{"compound": "Ni2MnTe3", "space_group": "P21/m", "method": "r2SCAN+rVV10", "elastic constant C46 [GPa]": 2.8}
{"compound": "Cu3Te2", "space_group": "P4mm, tetragonal", "method": "r²SCAN", "first-neighbor distance r(Cu–Te) [Å]": 2.60, "shortest Cu–Cu bond length [Å]": 2.62}
{"compound": "InPbCsBr4", "space_group": "I4mm, tetragonal", "method": "r2SCAN+rVV10", "volume per atom [Å^3/atom]": 41.7}
{"compound": "Al4NiSc", "space_group": "Cmcm, orthorhombic", "method": "r²SCAN", "⟨ε2^inter⟩ (800–2500 nm)": 38}
{"compound": "ReCaLi3N3", "space_group": "R-3, rhombohedral", "method": "r2SCAN shifted to the HSE06 gap", "RI at 589 nm (polarization ⊥ c)": 3.07, "refractive index nc at 589 nm": 3.57}
{"compound": "C10H18O4", "space_group": "P-1", "method": "r2SCAN+rVV10", "volume per atom [Å^3/atom]": 7.9, "lab value": "volume = 9.25 Å³/atom (210 K, diffraction)"}
{"compound": "Fe3PdPt6", "space_group": "P21/m", "method": "r²SCAN", "DOS at the Fermi level (SOC included) [per eV per atom]": 0.67}
{"compound": "ZnSr3ON2", "space_group": "P4/mmm, tetragonal", "method": "r²SCAN", "electron effective mass for density of states calculations [m0]": 3.2, "electron effective density of states (Nc) at room temperature [cm^-3]": 1.5e+20, "energy offset of the second conduction band from the first [eV]": 0.00, "mh [m0]": 0.97, "mh* (DOS) [m0]": 1.8, "NV (300 K) [cm^-3]": 5.9e+19}
{"compound": "PaAc3Rb3Se8", "space_group": "R-3m, rhombohedral", "method": "r2SCAN+rVV10", "m(Pa) [μB]": 0.98}
{"compound": "IrSc3", "space_group": "Pnma, orthorhombic", "method": "r²SCAN", "elastic constant C11 [GPa]": 114, "elastic constant C12 [GPa]": 62.3, "elastic constant C13 [GPa]": 73.5, "elastic constant C22 [GPa]": 114, "elastic constant C23 [GPa]": 69.7, "elastic constant C33 [GPa]": 133}
{"compound": "AgMg4Sc3", "space_group": "P4/mmm, tetragonal", "method": "r²SCAN", "unscreened plasma frequency [eV]": 3.04, "rms band velocity at the Fermi level [×10⁵ m/s]": 3.35, "electrical resistivity times electron MFP [×10⁻¹⁶ Ω m²]": 19.5, "plasma frequency along the direction where it is lowest [eV]": 2.92, "ωp,max [eV]": 3.09, "product of resistivity and electron mean free path along the most favourable axis [×10⁻¹⁶ Ω m²]": 18.8}
{"compound": "MgWB4", "space_group": "P6/mmm", "method": "r²SCAN", "imaginary part of the interband dielectric function at 0.5 eV": 27, "imaginary part of the interband dielectric function at 0.75 eV": 34, "imaginary part of the interband dielectric function at 1 eV": 36, "imaginary part of the interband dielectric function at 1.25 eV": 32, "imaginary part of the interband dielectric function at 1.5 eV": 27, "imaginary part of the interband dielectric function at 2 eV": 14}
{"compound": "MnBi2Tl3Te6", "space_group": "C2/m, monoclinic", "method": "r2SCAN+rVV10", "volume per atom [Å^3/atom]": 32.4}
{"compound": "FePO4", "space_group": "Cmcm", "method": "HSE", "theoretical Eg^dir [eV]": 3.39}
{"compound": "TaAlBa2S6", "space_group": "R-3m, rhombohedral", "method": "r²SCAN", "volumetric mass density [g/cm3]": 4.86}
{"compound": "Al2MgTe4", "space_group": "P-42m, tetragonal", "method": "r2SCAN+rVV10", "Vzz at the Mg nucleus [×10²¹ V/m²]": -0.35, "quadrupole asymmetry parameter for magnesium": 0.00, "unsigned quadrupole coupling constant (QCC) of Mg [MHz]": 1.70, "frequency of the uppermost Mg NQR line [MHz]": 0.511, "Vzz at the Al nucleus [×10²¹ V/m²]": -0.25, "quadrupole asymmetry parameter for aluminum": 0.37}
{"compound": "BaCrV2O8", "space_group": "P-3m1", "method": "r2SCAN+U", "electron occupation of the 5p subshell per barium atom": 5.9, "centre of gravity of the occupied Ba 5p states with respect to the top of the valence band [eV]": -10.70, "electron occupation of the 3d subshell per chromium atom": 3.8, "centre of gravity of the occupied Cr 3d states with respect to the top of the valence band [eV]": -3.31, "electron occupation of the 3d subshell per vanadium atom": 2.9, "centre of gravity of the occupied V 3d states with respect to the top of the valence band [eV]": -3.50}
{"compound": "RhCo2Fe8", "space_group": "C2/m, monoclinic", "method": "r²SCAN", "saturation magnetization [T]": 2.38, "spin polarization at the Fermi level [%]": -29}
{"compound": "Sn2AgLa", "space_group": "Cmcm, orthorhombic", "method": "r²SCAN", "R(450 nm) [%]": 52, "R(550 nm) [%]": 55, "R(633 nm) [%]": 57, "R(650 nm) [%]": 57}
{"compound": "Co3K6Br14", "space_group": "P3, trigonal", "method": "r2SCAN+U+rVV10", "net magnetic moment μ [μB/atom]": 0.05}
{"compound": "AlCu2Mg6", "space_group": "Immm, orthorhombic", "method": "r²SCAN", "DOS at EF [per eV per atom]": 0.31}
{"compound": "NiHf2Ge2", "space_group": "C2/m, monoclinic", "method": "r²SCAN", "electron occupation of the 4p subshell per germanium atom": 3.1, "Ge 4p-band center vs. EF (occupied states) [eV]": -3.94}
{"compound": "Pt4PdBa8", "space_group": "Cm, monoclinic", "method": "r²SCAN", "average volume of barium atoms by Bader partitioning [Å3]": 36.5, "average volume of palladium atoms by Bader partitioning [Å3]": 33.8, "average volume of platinum atoms by Bader partitioning [Å3]": 43.2}
{"compound": "Li2Cu3Se4O14", "space_group": "C2/c, monoclinic", "method": "r2SCAN shifted to the HSE06 gap", "direct absorption edge (α = 1 μm⁻¹) [eV]": 4.20, "theoretical optical absorption onset relative to Eg [eV]": 0.04, "direct absorption edge (α = 10 μm⁻¹) [eV]": 4.46, "589 nm absorption coefficient due to k-conserving transitions [per μm]": 0.00, "ideal solar cell efficiency for a 0.5 μm thick absorber with direct absorption only [%]": 0.0}